Computed values

ReAlB4 (space group P6/mmm) by DFT-HSE06 -> theoretical E$_{gap}$ 0.00 eV
zinc-blende GaSb (space group F-43m), -2% biaxial strain in the (001) plane by PET-OMat-S (machine-learned potential) (remark: without LO-TO splitting) -> highest phonon wavenumber at q = 0 (without LO–TO splitting) 218 1/cm; vs observed: unstrained GaSb (zinc blende, F-43m): highest zone-centre phonon 225.6 cm⁻¹ (Raman scattering)